First-principles data

LDA predicts that Ag_Ru in cubic NbRu2Ti (Fm-3m, cubic) (1 of 16 replaced) (remark: doubtful: it includes the strain energy of another functional's geometry) has a ΔE_sub of 1.62 eV.
r²SCAN predicts that Zn substituting for Al in ScInAlN3 (Cc) (1 in 6) has a total spin moment ms of the cell of 1 Bohr magnetons and a max. atomic spin moment ms of 0.316 Bohr magnetons.
r²SCAN gives In5P2As3 (R3m) an orientationally averaged effective hole mass (harmonic average) of 0.087 m₀.
GGA-PBE predicts that GeSe2 (I-42d) has a unit-cell parameter a of 6.070 Å and a cell length c of 9.652 Å. In experiments on it, a = 5.731, c = 9.691 Å (powder X-ray diffraction).